Calculated properties

kesterite-type CZGS, substitutional cobalt impurity at the germanium site, 1 in every 5 substituted by HSE06 → calculated widest gap near the Fermi level 1.569 eV, calculated gap between filled and empty levels 0.000 eV, net spin moment of the cell 1 μB, largest spin moment on one atom 2.309 μB; vs experiment: undoped Cu2ZnGeS4 (I-4): band gap 2.25 eV (single crystal, spectroscopic ellipsometry at room temperature)
huebnerite manganese(II) tungstate, neutral vacancy on the oxygen sublattice (next to 1 Mn and 2 W), supercell of 24 atoms by HSEsol → calculated widest gap near the Fermi level 1.586 eV, calculated gap between filled and empty levels 1.586 eV, net spin moment of the cell 20 μB, largest spin moment on one atom 4.550 μB